DFT results

crystal  symmetry  system  theory  remark  volume per atom [Å^3/atom]  expt.
La$_{3}$Cd  Pm-3m, no. 221  -  DFT-LDA  -  31  -
InGe2  C2/m  -  DFT-LDA  -  20  -
CsRbThPbS4  P2/m  -  HSE  -  31  -
Nb$_{3}$TiMo$_{4}$  P4/mmm, no. 123  -  GGA-PBEsol  -  16  -
Au$_{2}$In$_{3}$Ag  R3m, no. 160  -  PET-OMAD-S (machine-learned potential)  -  22  -
CsAgBr$_{2}$  P4/mmm, no. 123  -  PET-OMAD-S (machine-learned potential)  -  35  CsAgBr2 (Cmcm): volume = 33.86 Å³/atom (diffraction)
K$_{2}$YO$_{6}$I  Fm-3m, no. 225  -  SCAN+rVV10  -  14  -
ZrAu$_{4}$Ag  C2/m, no. 12  -  GGA-PBEsol  -  18  -
α-Zn$_{2}$V$_{2}$O$_{7}$  -  -  PET-MAD-S 1.6 (machine-learned potential)  -  13  Zn2V2O7 (C2/m): volume = 12.71 Å³/atom (diffraction)
CuAl$_{7}$  P4/mmm, no. 123  -  r²SCAN  -  15  -
Ca$_{2}$ScSe$_{3}$  C2/m, no. 12  -  DFT-LDA  -  22  -
ordered Ga$_{0.2}$Al$_{0.8}$As  Cm, no. 8  -  GGA-PBEsol  -  23  -
GaSc$_{3}$N$_{3}$As  P3m1, no. 156  -  GGA-PBEsol  -  16  -
Ta$_{7}$Pt  I4/mmm, no. 139  -1.5% uniaxial strain along [100]  BLYP  -  18  -
LaRhNiZn  R3m, no. 160  -  DFT-LDA  -  18  -
LaCoP  I4$_{1}$md, no. 109  +1.6% biaxial strain in the (001) plane  PET-OMat-S (machine-learned potential)  -  19  -
ZnV$_{2}$O$_{6}$  C2, no. 5  -0.75% biaxial strain in the (100) plane  GGA-PBEsol  doubtful  13  -
SrZrO$_{3}$  R3c, no. 161  -  MS-B86bl  -  14  SrZrO3 (Pnma): volume = 13.79 Å³/atom (diffraction)
Au2CS3  P21/m  -  r²SCAN+D3(BJ)  -  20  -
Al4B2N4AsP  Cm  -  r²SCAN  -  11  -
In$_{3}$Ga$_{3}$SeS$_{2}$Te$_{3}$  P1, no. 1  -  HSE06+D3  -  30  -
TiS$_{2}$  P4$_{2}$/mnm, no. 136  at 6 GPa  vdW-DF3-opt2  -  18  TiS2 (C2/m) at ambient pressure: volume = 39.12 Å³/atom (diffraction)
MgAuGa  F-43m  -  MS2  -  20  MgAuGa (P-62m): volume = 17.62 Å³/atom (296 K, diffraction)
ordered In$_{0.5}$Ga$_{0.5}$S$_{0.25}$Te$_{0.75}$  P3m1, no. 156  -  HSE06+D3(BJ)  -  29  -